Computed values

We ran DFT-r2SCAN on Rb2LiIrH6 (space group No. 164) and found that its volume is 15.2 Å³ per atom.
When TaIrCu3Ni (space group No. 160) is calculated with SevenNet-l3i5 (machine-learned potential), the volume is 12.7 Å³ per atom.
When β-tridymite SiO2 (space group P63/mmc) is calculated with DFT-PBEsol, the volume is 17.1 Å³ per atom. Experimentally, SiO2 (P63/mmc) has a volume of 15.23 Å³/atom (diffraction).
We ran MACE-MPA-0 (machine-learned potential) on Mn2CoPd8 (space group C2/m) and found that its volume is 15.0 Å³ per atom.
We ran MACE-MPA-0 (machine-learned potential) on IrNi2Ge2Si (space group No. 99) and found that its volume is 13.9 Å³ per atom.
When HfZr3Ti2S4Se8 (space group No. 1) is calculated with r2SCAN+D3(BJ), the volume is 23.4 Å³ per atom.
We ran DFT-PBEsol on Cs2CaMgBi2 (space group No. 115) and found that its volume is 40.4 Å³ per atom.
We ran DFT-r2SCAN on ZrIr5 (space group P2/m) and found that its volume is 15.1 Å³ per atom.
When Au7Ag6 (space group No. 166) is calculated with EAM (force field), the volume is 17.8 Å³ per atom.
We ran SevenNet-l3i5 (machine-learned potential) on Rh5Sn (space group No. 65) and found that its volume is 15.2 Å³ per atom.
We ran r2SCAN+rVV10 on WCr (space group No. 74) and found that its volume is 13.6 Å³ per atom.
When In2Ga2Te3S3 (space group No. 8) is calculated with rev-vdW-DF2, the volume is 27.3 Å³ per atom.